Zn5S2SeTe2 in Cm, #8, -1% isotropic strain within the (001) plane / DFT-HSE06 / lattice parameter a 13.41 Å / length of lattice vector b 4.043 Å / c-axis length 9.991 Å / crystallographic density Dx 5.084 g/cm^3 / mean distance to the closest neighbouring atom 2.418 Å / shortest bond length from Zn to its first coordination sphere 2.333 Å
Cd7S4TeSe2 in Cm, #8 / DFT-HSE06 / lattice parameter a 30.59 Å / length of lattice vector b 4.281 Å / c-axis length 6.045 Å / crystallographic density Dx 5.139 g/cm^3 / mean distance to the closest neighbouring atom 2.586 Å / β (conventional cell) 101.4 degrees
WMoS3Se in Cm, #8 / r2SCAN+D3(BJ) / lattice parameter a 12.68 Å / length of lattice vector b 3.205 Å / c-axis length 5.544 Å / crystallographic density Dx 6.776 g/cm^3 / mean distance to the closest neighbouring atom 2.418 Å / mean interatomic distance between tungsten and its 6 nearest neighbouring atoms 2.441 Å
NaSr2TlCl6 in R3, #146 / DFT-r2SCAN / lattice parameter a 7.474 Å / c-axis length 19.62 Å / crystallographic density Dx 3.230 g/cm^3 / mean distance to the closest neighbouring atom 2.889 Å
NiAu2CuSn2 in Immm, #71, under 4 GPa / DFT-r2SCAN / lattice parameter a 3.900 Å / length of lattice vector b 4.147 Å / c-axis length 12.65 Å / crystallographic density Dx 12.23 g/cm^3 / mean distance to the closest neighbouring atom 2.654 Å / shortest bond length from Au to its first coordination sphere 2.603 Å
CdIn4P4Se in R3m, #160 / DFT-HSE06 / lattice parameter a 4.193 Å / c-axis length 51.79 Å / crystallographic density Dx 4.893 g/cm^3 / mean distance to the closest neighbouring atom 2.554 Å
PS in C2/c, #15 / HSE06+D3 / lattice parameter a 10.02 Å / length of lattice vector b 9.034 Å / c-axis length 9.015 Å / crystallographic density Dx 2.109 g/cm^3 / mean distance to the closest neighbouring atom 2.096 Å / β (conventional cell) 103.4 degrees [experiment: a = 9.771, b = 9.047, c = 8.746 Å (X-ray diffraction, on the paper's own axes), density 2.26 g/cm³ (α)]
ordered WS1.25Se0.75 in P3m1, #156 / r2SCAN+D3(BJ) / lattice parameter a 3.214 Å / c-axis length 25.33 Å / crystallographic density Dx 8.302 g/cm^3 / mean distance to the closest neighbouring atom 2.447 Å / shortest bond length from Se to its first coordination sphere 2.513 Å / maximum first-shell bond length around selenium 2.519 Å
beta-tellurium(VI) oxide, uniaxial strain ε = -1.5% along [0001] / DFT-r2SCAN / lattice parameter a 4.969 Å / c-axis length 12.87 Å / crystallographic density Dx 6.360 g/cm^3 / mean distance to the closest neighbouring atom 1.911 Å / shortest bond length from Te to its first coordination sphere 1.911 Å / maximum first-shell bond length around tellurium 1.911 Å [experiment: unstrained TeO3 (R-3c): a = 4.896, c = 13.022 Å (diffraction), density 5.08 g/cm³ (288 to 298 K)]
HgP2 in Pna21, #33 / DFT-r2SCAN / lattice parameter a 9.870 Å / length of lattice vector b 5.444 Å / c-axis length 5.152 Å / crystallographic density Dx 6.299 g/cm^3 / mean distance to the closest neighbouring atom 2.287 Å / shortest bond length from P to its first coordination sphere 2.176 Å
GeSi5 in I-4m2, #119, uniaxial strain ε = -1% along [110] / DFT-r2SCAN / lattice parameter a 3.858 Å / c-axis length 16.45 Å / crystallographic density Dx 2.890 g/cm^3 / mean distance to the closest neighbouring atom 2.360 Å / shortest bond length from Ge to its first coordination sphere 2.387 Å / maximum first-shell bond length around germanium 2.387 Å
In2Ge2ScGaTe6 in C2, #5 / DFT-r2SCAN / lattice parameter a 7.460 Å / length of lattice vector b 13.15 Å / c-axis length 7.419 Å / crystallographic density Dx 6.035 g/cm^3 / mean distance to the closest neighbouring atom 2.950 Å / β (conventional cell) 108.4 degrees
ordered Sc0.75Al0.25N in I4/mmm, #139, under 10 GPa / DFT-r2SCAN / lattice parameter a 4.375 Å / c-axis length 8.635 Å / crystallographic density Dx 4.377 g/cm^3 / mean distance to the closest neighbouring atom 2.124 Å / shortest bond length from N to its first coordination sphere 2.056 Å / maximum first-shell bond length around nitrogen 2.262 Å
KCoO2 in P4/nmm, -1% biaxial strain in the (001) plane / DFT-HSE06 (remark: not the ground state) / lattice parameter a 3.768 Å / c-axis length 8.076 Å / crystallographic density Dx 3.767 g/cm^3 / mean distance to the closest neighbouring atom 2.039 Å / shortest bond length from O to its first coordination sphere 1.722 Å / maximum first-shell bond length around oxygen 2.029 Å [experiment: unstrained KCoO2 (tetragonal, P4/nmm): a = 3.81, c = 7.91 Å (powder diffraction), density 3.65 g/cm³ (powder, directly measured, not X-ray density)]
In2Ga3As2Sb3 in R3m, #160 / DFT-r2SCAN / lattice parameter a 4.331 Å / c-axis length 53.21 Å / crystallographic density Dx 5.498 g/cm^3 / mean distance to the closest neighbouring atom 2.602 Å
Fe4CoGa in P4/mmm, #123 / DFT-r2SCAN (remark: doubtful: two programs disagree under PBEsol) / lattice parameter a 2.956 Å
Pd3Se2 in R32, #155 / DFT-r2SCAN / lattice parameter a 6.459 Å / c-axis length 7.846 Å / crystallographic density Dx 8.386 g/cm^3 / mean distance to the closest neighbouring atom 2.544 Å / mean interatomic distance between selenium and its 6 nearest neighbouring atoms 2.553 Å
ordered Ba0.5Ca0.5As in P-6m2, #187, uniaxial strain ε = +1% along [1-100] / DFT-HSE06 / lattice parameter a 4.811 Å / c-axis length 6.359 Å / crystallographic density Dx 4.292 g/cm^3 / mean distance to the closest neighbouring atom 2.863 Å / shortest bond length from As to its first coordination sphere 2.526 Å / maximum first-shell bond length around arsenic 2.526 Å
HfSe2 in R-3m, at 0.5 GPa / r2SCAN+D3(BJ) / lattice parameter a 3.737 Å / c-axis length 18.80 Å / crystallographic density Dx 7.369 g/cm^3 / mean distance to the closest neighbouring atom 2.659 Å / shortest bond length from Hf to its first coordination sphere 2.659 Å / maximum first-shell bond length around hafnium 2.659 Å [experiment: HfSe2 (P-3m1) at ambient pressure: density 7.46 g/cm³]
MgCu2SiS4 in I-42m, #121, +1.5% isotropic strain within the (001) plane / DFT-r2SCAN / lattice parameter a 5.472 Å / c-axis length 10.03 Å / crystallographic density Dx 3.403 g/cm^3 / mean distance to the closest neighbouring atom 2.229 Å / shortest bond length from Cu to its first coordination sphere 2.307 Å / maximum first-shell bond length around copper 2.307 Å [experiment: unstrained MgCu2SiS4 (phase not stated): density 3.392 g/cm³ (X-ray density, orthorhombic)]
NaLiIn2Te4 in I-4 / DFT-r2SCAN / lattice parameter a 6.808 Å / c-axis length 12.46 Å / crystallographic density Dx 4.429 g/cm^3 / mean distance to the closest neighbouring atom 2.836 Å
ordered Ba0.5Sr0.5 in Pmmn, #59 / DFT-PBEsol / lattice parameter a 4.264 Å / length of lattice vector b 6.982 Å / c-axis length 7.377 Å / crystallographic density Dx 3.402 g/cm^3 / mean distance to the closest neighbouring atom 4.249 Å
Rb2VF4 in I4/mmm, #139 / DFT-r2SCAN / lattice parameter a 4.158 Å / c-axis length 13.83 Å / crystallographic density Dx 4.137 g/cm^3 / mean distance to the closest neighbouring atom 2.287 Å
BeZnSi2P4 in I-4, #82 / DFT-r2SCAN / lattice parameter a 5.242 Å / c-axis length 10.36 Å / crystallographic density Dx 2.969 g/cm^3 / mean distance to the closest neighbouring atom 2.229 Å
LiTlCl2 in Cmcm, #63, +1.5% isotropic strain within the (010) plane / DFT-r2SCAN / lattice parameter a 4.098 Å / length of lattice vector b 14.12 Å / c-axis length 7.207 Å / crystallographic density Dx 4.496 g/cm^3 / mean distance to the closest neighbouring atom 2.589 Å / shortest bond length from Tl to its first coordination sphere 3.256 Å
MoZr2TiN4 in Cmmm, #65 / DFT-r2SCAN (remark: doubtful: the k-mesh, or the interpolation on it, may be too coarse) / lattice parameter a 6.306 Å / length of lattice vector b 8.879 Å / c-axis length 3.133 Å
BaCaIr2N2 in P-4m2, #115 / DFT-r2SCAN / lattice parameter a 3.747 Å / c-axis length 7.943 Å / crystallographic density Dx 8.784 g/cm^3 / mean distance to the closest neighbouring atom 2.161 Å
Ti2MoAu in P4/mmm / DFT-r2SCAN / lattice parameter a 3.233 Å / c-axis length 6.215 Å / crystallographic density Dx 9.936 g/cm^3 / mean distance to the closest neighbouring atom 2.734 Å
Mg2Zn3S4Se in I-4m2, #119 / DFT-r2SCAN / lattice parameter a 3.916 Å / c-axis length 27.89 Å / crystallographic density Dx 3.509 g/cm^3 / mean distance to the closest neighbouring atom 2.388 Å
InGa4PAs4 in R3m, +1.5% biaxial strain in the (0001) plane / DFT-HSE06 / lattice parameter a 4.105 Å / c-axis length 49.41 Å / crystallographic density Dx 5.005 g/cm^3 / mean distance to the closest neighbouring atom 2.457 Å / shortest bond length from P to its first coordination sphere 2.373 Å / maximum first-shell bond length around phosphorus 2.474 Å
PbMnF6 in R-3, #148 / DFT-PBEsol / lattice parameter a 5.373 Å / c-axis length 14.67 Å / crystallographic density Dx 5.108 g/cm^3 / mean distance to the closest neighbouring atom 1.891 Å
SrYAu2Ga2 in P-3m1, #164 / DFT-PBEsol / lattice parameter a 4.560 Å / c-axis length 7.407 Å / crystallographic density Dx 8.838 g/cm^3 / mean distance to the closest neighbouring atom 2.831 Å